Computed values

crystal, symmetry, functional, mean atomic volume [A^3/atom], experimental value
rock salt YSb, Fm3̄m, DFT (r2SCAN), 29.9, volume 29.28 Å³/atom (diffraction)
rubidium dysprosium zinc telluride (RbDyZnTe₃), Cmcm, DFT (r2SCAN), 34.9, -
zinc aluminum chromium oxide (Zn₂Al₃CrO₈), R3̄m, hybrid DFT (HSE06), 9.6, -
Nb3Ge, P42/n, DFT (r2SCAN), 17.5, Nb3Ge (Pm-3n): volume 17.25 Å³/atom (diffraction)
lutetium rhenium carbide (Lu₂ReC₂), Pnma, DFT (r2SCAN), 15.4, -
Sr4HfO6, R-3c, DFT (r2SCAN), 15.7, -
hafnium zirconium tin nitride (Hf₂ZrSnN), Cmcm, DFT (r2SCAN), 17.8, -
manganese cobalt silicide (Mn₅Co₆Si), Immm, DFT (r2SCAN), 11.3, -
ordered Sr₀.₅Ca₀.₅Ag, Pmma, DFT (r2SCAN), 29.3, -
PbBiO(AsO₄), C2/m, DFT (r2SCAN), 15.1, -
Sr-Au-Zn compound SrAu₂Zn₄, P4₂/mnm, DFT (r2SCAN), 18.7, -
strontium manganese oxide (Sr₆MnO₈), Fm3̄m, DFT (r2SCAN), 16.6, -
Na₂CN₂, C2/m, DFT (r2SCAN), 12.7, -
ordered GaSe₀.₇₅S₀.₂₅, P6̄m2, HSE06+D3, 22.9, -
YMgCo2Ni2, Imm2, DFT (PBEsol), 13.7, -
potassium terbium selenide (KTbSe₄), P4/nbm, r2SCAN+rVV10, 26.5, -
copper cadmium indium sulfide (CuCd₂InS₄), I4̄, r2SCAN+rVV10, 22.9, -
HfTi5N4, C2/m, DFT (r2SCAN), 11.8, -
BaCu2Se2, Pnma, r2SCAN+rVV10, 21.3, volume 21.75 Å³/atom (diffraction)
Sc3GeSe2, Immm, DFT (r2SCAN), 20.7, -
C15 CaPt₂, -, DFT (r2SCAN), 18.6, -
rhodium zinc germanide (Rh₂ZnGe), Fm3̄m, DFT (r2SCAN), 13.5, -
Na2InAlS4, I-4, HSE06+D3, 23.1, -
Bi2Si3O9, P63/m, r2SCANh, 13.7, -